compound  space group  case  expt.  functional  bulk elastic modulus [GPa]
Ga₇Ni₂Sc  I4/mmm, #139  -  -  SevenNet-0 (machine-learned potential)  80
ZnRu₂W  Fm3̄m, #225  -  -  HSEsol  308
Co₅Ir₂Ni₃  P3m1, #156  -  -  PET-OMat-S (machine-learned potential)  210
NbBaO₃  Pm3̄m, #221  at 12 GPa  -  DFT-PBEsol  240
Sn₃Pd₂RuMg₃  P6̄2m, #189  -  -  PET-OMAD-S (machine-learned potential)  101
CuTa  R3̄m, #166  -  -  PET-MAD-S 1.6 (machine-learned potential)  141
GaRh₆Hf  P4/mmm, #123  -  -  PET-OMat-S (machine-learned potential)  207
PbSr₃S₄  P4/mmm, #123  -  -  DFT-PBEsol  55
AlGa₃Co₄  R3̄m, #166  -  -  DFT-PBEsol  200
BiGaCl6  R-3  -  -  DFT-r2SCAN  30
ZnMnCa₂O₂SeS  P3m1, #156  -  -  MACE-MPA-0 (machine-learned potential)  64
cubic lithium sulfide  -  -  bulk modulus 41 GPa  DFT-r2SCAN  42
CuLuO₂  R3̄m, #166  -  -  DFT-r2SCAN  134
GaCo₄Ni₃  P4/mmm, #123  -  -  PET-OMat-S (machine-learned potential)  176
CdSb₂S₄  R3̄m, #166  -  -  PET-MAD-S 1.6+D3(BJ) (machine-learned potential)  46
TaNaO₂  P6₃/mmc, #194  -  -  DFT (LDA)  179
C₅H₃I₂N  Fmm2, #42  -  -  r²SCAN+D3(BJ)  10
Hf₄BN₃  Pm3̄m, #221  -  -  SevenNet-0 (machine-learned potential)  282
GaAgMgBa  R3m, #160  -  -  PET-OMAD-S (machine-learned potential)  33
Ga₂Rh₄CrMg  P4/mmm, #123  -  -  SevenNet-l3i5 (machine-learned potential)  167
LuCuO3  Pm-3m  on the lattice of LaCuO3  -  SevenNet-0 (machine-learned potential)  133
NbW2Mo3Co7  R3m  -  -  PET-OMat-S (machine-learned potential)  226
Fe₄Pd  C2/m, #12  -  -  SevenNet-l3i5 (machine-learned potential)  184
Pt₂Mn  Pnma, #62  -  -  MACE-MPA-0 (machine-learned potential)  199